First-principles data

We ran DFT-r2SCAN on AlAsO₄ [F4̄3m] and found that its minimum optical phonon frequency ω_min at the Γ point (imaginary modes negative) is -113.0 1/cm.
We ran DFT-PBEsol on ordered Mg₀.₆Zn₀.₂Cd₀.₂ [Imm2] (at a pressure of 0.5 GPa) and found that its minimum optical phonon frequency ω_min at the Γ point (imaginary modes negative) is 50.85 1/cm.
When TaSi₂ [Fddd] is calculated with DFT-HSE06, the minimum optical phonon frequency ω_min at the Γ point (imaginary modes negative) is 153.8 1/cm.
We ran DFT-r2SCAN on KMgCuSe2 [P2/c] and found that its minimum optical phonon frequency ω_min at the Γ point (imaginary modes negative) is -39.07 1/cm, its average electronic part of the relative permittivity is 4.391 and its direction-averaged n(0) is 2.095.
When In2BP3 [I-4m2] is calculated with PET-OMAD-S (machine-learned potential), the minimum optical phonon frequency ω_min at the Γ point (imaginary modes negative) is 53.56 1/cm, the average κL at 300 K is 13.42 W/m·K, the lattice thermal conductivity κ⊥ (normal to c) at 300 K is 15.38 W/m·K and the average κL at 300 K (isotopically pure) is 13.51 W/m·K.
We ran rVV10 on CB₄Cl₆O [R3m] (at a pressure of 3 GPa) and found that its minimum optical phonon frequency ω_min at the Γ point (imaginary modes negative) is 39.36 1/cm.
We ran DFT-PBEsol on antifluorite Li₂Te (under biaxial strain of -1% in the (001) plane) and found that its minimum optical phonon frequency ω_min at the Γ point (imaginary modes negative) is 264.4 1/cm, its average electronic part of the relative permittivity is 5.089, its direction-averaged n(0) is 2.256 and its birefringence (ne − no) is 0.008.
When LuLi₂O₆Cl [R3̄] (at a pressure of 8 GPa) is calculated with DFT-PBEsol, the minimum optical phonon frequency ω_min at the Γ point (imaginary modes negative) is 150.2 1/cm, the average electronic part of the relative permittivity is 4.298, the direction-averaged n(0) is 2.073 and the birefringence (ne − no) is 0.077.
Experimentally, unstrained ZnS (phase not stated) has an electronic permittivity of 5.14 (298 K). Experimentally, unstrained ZnS (sphalerite, F-43m) has a refractive index of 2.37 (at 589 nm, mineral). When 4H-ZnS ([112̄0] axis strained by +2%, remaining dimensions unchanged) is calculated with DFT-PBEsol, the minimum optical phonon frequency ω_min at the Γ point (imaginary modes negative) is 55.53 1/cm, the average electronic part of the relative permittivity is 6.070 and the direction-averaged n(0) is 2.464.
We ran DFT-PBEsol on W2NiAl3 [R-3m] (-4.5% uniaxial strain along [0001]) and found that its minimum optical phonon frequency ω_min at the Γ point (imaginary modes negative) is 119.2 1/cm.
We ran DFT-r2SCAN on Ag2InAlS2Se2 [P1] and found that its minimum optical phonon frequency ω_min at the Γ point (imaginary modes negative) is 29.05 1/cm.
We ran PET-OMat-S+D3(BJ) (machine-learned potential) on GaAuTe₂ [P1] (under biaxial strain of -1% in the (001) plane) and found that its minimum optical phonon frequency ω_min at the Γ point (imaginary modes negative) is 26.36 1/cm.
We ran PET-MAD-S 1.6 (machine-learned potential) on Pb₃Sn₂Si₃ [Cmm2] and found that its minimum optical phonon frequency ω_min at the Γ point (imaginary modes negative) is 23.74 1/cm.
We ran DFT-PBEsol on CoNiAgIr [Pmm2] (+0.5% uniaxial strain along [010]) and found that its minimum optical phonon frequency ω_min at the Γ point (imaginary modes negative) is 106.2 1/cm.
We ran CHGNet 0.3.0 (machine-learned potential) on MoTiGe₂Si₂ [Amm2] (uniaxially strained by -2% along [001]) and found that its minimum optical phonon frequency ω_min at the Γ point (imaginary modes negative) is -77.10 1/cm.
We ran MACE-MPA-0 (machine-learned potential) on VZrHf₂N₄ [P3m1] and found that its minimum optical phonon frequency ω_min at the Γ point (imaginary modes negative) is 84.82 1/cm.
When ZrGeO4 [Cmmm] (+3% biaxial strain in the (001) plane) is calculated with GAM, the minimum optical phonon frequency ω_min at the Γ point (imaginary modes negative) is 134.4 1/cm, the average electronic part of the relative permittivity is 4.950 and the direction-averaged n(0) is 2.225.
As measured, unstrained MoTe2 (P63/mmc) has a thermal conductivity of 19 W/(m K) (single crystal, in the basal plane, 300 K, beam-offset TDTR) and a thermal conductivity of 2.5 W/(m K) (single crystal, along c, 300 K, TDTR). We ran rVV10 on 2H-MoTe2 [P63/mmc] (+1% uniaxial strain along [0001]) and found that its minimum optical phonon frequency ω_min at the Γ point (imaginary modes negative) is 21.26 1/cm, its average κL at 300 K is 14.40 W/m·K, its lattice thermal conductivity κ⊥ (normal to c) at 300 K is 20.61 W/m·K, its lattice thermal conductivity κL along c at 300 K is 1.984 W/m·K and its average κL at 300 K (isotopically pure) is 15.25 W/m·K.
When Hg₃SSeTe [P3m1] is calculated with DFT-r2SCAN, the minimum optical phonon frequency ω_min at the Γ point (imaginary modes negative) is 15.28 1/cm.
We ran PET-MAD-S 1.6+D3(BJ) (machine-learned potential) on KCuAl2Se4 [I-4] and found that its minimum optical phonon frequency ω_min at the Γ point (imaginary modes negative) is 50.35 1/cm.
We ran DFT-HSE06 on Sr2SiS4 [Ama2] and found that its minimum optical phonon frequency ω_min at the Γ point (imaginary modes negative) is 33.20 1/cm.
We ran DFT-r2SCAN on V₂SnO₆ [C2/c] (constrained to the SnNb₂O₆ lattice) and found that its minimum optical phonon frequency ω_min at the Γ point (imaginary modes negative) is -117.3 1/cm.
We ran DFT-r2SCAN on In2Al3As5 [I-4m2] (at 1 GPa) and found that its minimum optical phonon frequency ω_min at the Γ point (imaginary modes negative) is 50.19 1/cm.
We ran DFT-r2SCAN on Au₃RhMn₄ [I4/mmm] (remark: not the ground state; doubtful: it relaxed to a cell whose proportions differ from the given one's by over 8%) and found that its minimum optical phonon frequency ω_min at the Γ point (imaginary modes negative) is 30.72 1/cm.